Computed values

Task: estimate the r²SCAN result for SnRe2O6 in P-31m.
Answer: net spin moment 0.00 μB per atom

Q: What does r²SCAN give for the (101) surface plane of tetragonal LiGa$_{2}$Al in #123?
A: The surface energy per unit area is 0.75 J m-2.

Task: estimate the r²SCAN result for ScZr2 in Cmcm (spin-orbit: if heavy).
Answer: logarithmic moment ω$_{log}$ of the Eliashberg spectral function at the r2SCAN level, after any spin-orbit correction 13.7 meV, clean-limit London penetration depth (r2SCAN, with any spin-orbit correction) 101 nm, intrinsic coherence length ξ$_{0}$ (r²SCAN, SOC-corrected where applicable) 26 nm, r2SCAN pairing gap variation over the Fermi surface, with spin-orbit correction if any 47 % and λ × mean-squared phonon energy from r2SCAN (SOC correction included, if any) 197 meV²

Task: estimate the r²SCAN result for the (11-20) surface of BaW6Br3Cl11 in R3.
Answer: surface energy per unit area 0.19 J m-2

Q: What does r²SCAN+rVV10 give for the (001) surface plane of orthorhombic ordered W$_{0.5}$Mo$_{0.5}$SeS in #26?
A: The surface energy per unit area is 0.21 J m-2.

Q: What does rev-vdW-DF2 give for rhombohedral CaMgP$_{2}$Se$_{6}$ in #146?
A: The formation energy from the elements is -0.73 eV per atom.

Q: What does PBEsol give for the (010) surface plane of orthorhombic Ca$_{2}$ReC$_{2}$ in #62?
A: The work function is 3.31 eV.

When FeTe2 (Pnnm) is measured, the band gap is 0.35 eV (electrical transport).
Q: What does DD-r²SCANH with spin-orbit coupling give for orthorhombic iron ditelluride?
A: The calculated band gap E$_{g}$ is 0.75 eV.

Task: estimate the r²SCAN result for tetragonal Sc$_{4}$Nb$_{5}$C$_{4}$N$_{5}$ in #107.
Answer: net spin moment 0.00 μB per atom

Q: What does r²SCAN give for the (11-20) surface plane of rhombohedral BaY$_{2}$ReIrH$_{12}$ in #160?
A: The IP is 3.23 eV.

Q: What does r²SCAN give for the (013) surface of Ge3SiO8 in Immm?
A: The surface energy per unit area is 1.44 J m-2.

Task: estimate the r²SCAN+rVV10 result for tetragonal InGa$_{2}$As$_{3}$ in #119.
Answer: net spin moment 0.00 μB per atom

Task: estimate the r²SCAN+rVV10 result for monoclinic Tl$_{5}$SrTiNbSe$_{8}$ in #4.
Answer: cell volume per atom 30.4 Å3/atom

Task: estimate the Boltzmann equation in r²SCAN result for tetragonal Cs$_{2}$PbSi in #120 (temperature: 300).
Answer: r2SCAN BTE mode-averaged phonon linewidth normalized by frequency at 300 K 10.08 %

In the lab, LaMg2 (Fd-3m) shows a superconducting temperature of 1.05 K (C15).
Task: estimate the anisotropic Eliashberg theory in r²SCAN result for cubic Laves phase LaMg$_{2}$.
Answer: r2SCAN superconducting critical temperature from the anisotropic Eliashberg equations 1.0 K

Task: estimate the HSE06 result for Hg3TeI4 in Cc.
Answer: calculated smallest direct gap 2.45 eV and calculated band gap in the presence of spin-orbit coupling 2.17 eV

Q: What does r²SCAN give for the (111) surface plane of pyrochlore bismuth ruthenium oxide?
A: The surface energy per unit area is 0.93 J m-2.

Q: What does AMSET without the carriers' screening of phonons (r²SCAN's bands fitted to HSE06's, without spin-orbit coupling) give for chalcopyrite In$_{0.5}$Ga$_{0.5}$P in #122 (temperature: 300, bands: hse06, carriers: holes, doping: 19)?
A: The intrinsic hole–polar-phonon scattering rate at 300 K is 18.7 per ps and the AMSET-predicted Seebeck coefficient α at n$_{h}$ = 10¹⁹ cm⁻³ and T = 300 K is 331 μV K⁻¹.

Q: What does HSE06 give for hexagonal hafnium(II) chloride in #194?
A: The calculated smallest direct gap is 2.26 eV.

Task: estimate the r²SCAN result for tetragonal Ta$_{2}$MnB$_{2}$ in #127.
Answer: formation energy from the elements -0.70 eV per atom

Q: What does r²SCAN+rVV10 give for monoclinic Zn$_{2}$AuInSn$_{2}$Te$_{8}$ in #12?
A: The cell volume per atom is 30.6 Å3/atom.

Task: estimate the r²SCAN result for the (210) surface plane of tetragonal CaIn$_{4}$Sn$_{4}$ in #139.
Answer: surface energy per unit area 0.36 J m-2

Q: What does r²SCAN+rVV10 give for the (110) surface plane of orthorhombic ordered In$_{0.2}$Al$_{0.8}$N in #36?
A: The surface energy per unit area is 2.37 J m-2.

Task: estimate the r²SCAN+U result for Pb4Bi3Fe2Cr3O16 in Cm.
Answer: formation energy from the elements -1.59 eV per atom

Q: What does r²SCAN give for rhombohedral Ru$_{2}$Ir$_{3}$ in #166?
A: The net spin moment is 0.00 μB per atom.

Q: What does r²SCAN+U give for KGaV2O7 in P21/c?
A: The mass density is 3.52 g cm⁻³ and the formation energy with respect to competing phases is 1 meV per atom.

Q: What does HSE06 give for Na6BeO4 in P63mc?
A: The calculated band gap E$_{g}$ is 3.64 eV.

Q: What does r²SCAN give for the (2-1-13) surface plane of rhombohedral Ca$_{2}$Zr$_{7}$O$_{16}$ in #148?
A: The IP is 6.71 eV.

Q: What does HSE06 give for rhombohedral K$_{3}$Zn$_{7}$InSn$_{6}$Sb$_{10}$ in #161?
A: The net spin moment is 0.00 μB per atom.

Q: What does r²SCAN give for the (100) surface plane of Ag2CuTaTe4 in P-42m?
A: The IP is 4.45 eV.

Task: estimate the r²SCAN's bands fitted to HSE06's (with spin-orbit coupling) result for monoclinic arsenic(III) telluride (temperature: 600, bands: hse06, carriers: electrons, doping: 19).
Answer: HSE06+SOC band gap of the bands used 0.58 eV

Task: estimate the r²SCAN+rVV10 result for Ga2OF4 in P-1.
Answer: cell volume per atom 10.6 Å3/atom